Q: What does DFT (PBE) give for Al1 As1 O3 [R3m, no. 160]?
A: The volume per atom is 11.7 A^3/atom.

Task: estimate the DFT (PBE) result for Ba2ZrSi2O8 [P4bm].
Answer: volume per atom 15.8 A^3/atom

Experiment gives unstrained TiO2 (P42/mnm) a volume of 10.41 Å³/atom (diffraction).
Q: What does GFN1-xTB (tight binding) give for TiO2-II [Pbcn] (-0.5% uniaxial strain along [001])?
A: The volume per atom is 9.2 A^3/atom.

Q: What does MACE-MPA-0 (machine-learned potential) give for Lu1 N1 O2 Zr1 [Pmma, no. 51]?
A: The volume per atom is 14.1 A^3/atom.

Task: estimate the PBE+U result for K2V2Sb2O7 [P-3m1].
Answer: volume per atom 20.2 A^3/atom

Q: What does DFT (PBEsol) give for Al3 N4 Ti1 [Pm-3m, no. 221]?
A: The volume per atom is 8.7 A^3/atom.

Q: What does r2SCAN+rVV10 give for Ba2 O6 Sn1 Ti1 [Fm-3m, no. 225] (at p = 9 GPa)?
A: The volume per atom is 12.7 A^3/atom.

Q: What does GFN1-xTB (tight binding) give for Ti6NbN7 [R-3m] (at 3 GPa)?
A: The volume per atom is 8.4 A^3/atom.

Q: What does DFT (PBEsol) give for Hf1 Mo2 N4 W1 [P3m1, no. 156]?
A: The volume per atom is 10.2 A^3/atom.

Task: estimate the DFT-LDA result for AlBNP [P3m1] (+2% biaxial strain in the (0001) plane).
Answer: volume per atom 11.5 A^3/atom

Task: estimate the MACE-MPA-0 (machine-learned potential) result for Bi1 Ca2 O6 Ta1 [I4/m, no. 87] (at p = 2.5 GPa).
Answer: volume per atom 14.3 A^3/atom

Task: estimate the PET-MAD-S 1.6+D3(BJ) (machine-learned potential) result for In3TeSeS [Cm].
Answer: volume per atom 30.7 A^3/atom

Task: estimate the PET-OMat-S (machine-learned potential) result for Co9 Ta2 W1 [R3m, no. 160].
Answer: volume per atom 11.8 A^3/atom

Q: What does DFT (PBE) give for Hf5TaN6 [Amm2] (+0.8% biaxial strain in the (001) plane)?
A: The volume per atom is 11.6 A^3/atom.

Task: estimate the DFT (PBEsol) result for Fe2 Ni1 Ru1 [P4/mmm, no. 123] (+2% uniaxial deformation along [001]).
Answer: volume per atom 11.6 A^3/atom

Experiment gives O3 Ti2 (R-3c) at ambient pressure a volume of 10.44 Å³/atom (diffraction).
Task: estimate the DFT (PBEsol) result for O3 Ti2 [R-3c, no. 167] (at p = 15 GPa).
Answer: volume per atom 9.6 A^3/atom

Experimentally, unstrained NbN (P-6m2) has a volume of 10.44 Å³/atom (diffraction).
Task: estimate the DFT (PBE) result for WC-type NbN [P-6m2] (-0.75% biaxial strain in the (11-20) plane).
Answer: volume per atom 10.8 A^3/atom

Task: estimate the DFT-LDA result for Mg1 O2 Zn1 [P3m1, no. 156] (biaxially strained by -2% in the (0001) plane).
Answer: volume per atom 11.4 A^3/atom

Task: estimate the r2SCAN meta-GGA result for Ag1 Cu4 Ni1 Sn2 [Pm, no. 6] (biaxially strained by +0.8% in the (010) plane).
Answer: volume per atom 14.7 A^3/atom

When Ca1 O3 Ti1 (Pnma) is measured, the volume is 11.18 Å³/atom (298 K, diffraction).
Q: What does DFT (PBE) give for Ca1 O3 Ti1 [Amm2, no. 38]?
A: The volume per atom is 12.0 A^3/atom.

In experiments on BaBiO3 (C2/m), the volume is 16.42 Å³/atom (diffraction).
Task: estimate the AM05 result for monoclinic BaBiO3 [C2/m, no. 12].
Answer: volume per atom 17.0 A^3/atom

In experiments on unstrained Si3N4 (P63/m), the volume is 10.40 Å³/atom (295 K, diffraction).
Q: What does GFN1-xTB (tight binding) give for β-Si3N4 [P6_3/m, no. 176] (+1% uniaxial deformation along [1-100])?
A: The volume per atom is 11.4 A^3/atom.

Experiment gives unstrained CuGaSe2 (I-42d) a volume of 21.76 Å³/atom (293 K, diffraction).
Q: What does PBE+D3(BJ) give for chalcopyrite CuGaSe2 [I-42d, no. 122] (-0.5% uniaxial deformation along [001])?
A: The volume per atom is 21.8 A^3/atom.

Task: estimate the MACE-MPA-0 (machine-learned potential) result for CaCdHg6S8 [P-42m].
Answer: volume per atom 27.6 A^3/atom